Computed values

- hexagonal GdYbTh₂Si₈ (#191): r²SCAN bulk modulus 95 GPa
- orthorhombic ZnRu₂Se₄S (#29): r²SCAN bulk modulus 124 GPa
- rhombohedral Eu₂PI (#166): r²SCAN bulk modulus 33 GPa
- hexagonal Gd₂Ta₃N₅ (#194): r²SCAN bulk modulus 273 GPa
- Tc3Ni (P63/mmc): r²SCAN bulk modulus 307 GPa
- Li3TeS3Cl (R3m): r2SCAN+rVV10 bulk modulus 26 GPa
- orthorhombic ZrFeSi₃ (#65): GGA-PBE bulk modulus 147 GPa
- orthorhombic LaScS₃ (#62): GGA-PBE bulk modulus 73 GPa
- hexagonal BaAgP (#194): r²SCAN bulk modulus 56 GPa
- B2 ScMg, no spin: r²SCAN bulk modulus 52 GPa
- spinel CdGa₂O₄: r2SCAN+rVV10 bulk modulus 186 GPa
- tetragonal KLiTe (#129): r2SCAN+rVV10 bulk modulus 22 GPa
- monoclinic U₂O₃Cl₄ (#12): r2SCAN+rVV10 bulk modulus 26 GPa
- LiTcIr2 (P-6m2): r²SCAN bulk modulus 186 GPa
- AgBiTe2 (R-3m): r2SCAN+rVV10 bulk modulus 56 GPa
- cubic KAcFe₂O₆ (#225): r2SCAN+U bulk modulus 165 GPa
- Mo2NiB2H (P4/mbm): r²SCAN bulk modulus 305 GPa
- tetragonal GdPt₂HgIn₆ (#139): r²SCAN bulk modulus 84 GPa
- cubic NpTe (#225): r2SCAN+rVV10 bulk modulus 63 GPa [experimental value: bulk modulus = 62 GPa]
- triclinic CaU₄O₁₃ (#2), no spin: r²SCAN bulk modulus 73 GPa
- tetragonal Lu₄Ga₂O (#139): r²SCAN bulk modulus 86 GPa
- tetragonal VBO₄ (#141): r²SCAN bulk modulus 280 GPa
- tetragonal CrCuAlSi (#129): r²SCAN bulk modulus 161 GPa
- cubic LiLuSn (#216), no spin: r²SCAN bulk modulus 56 GPa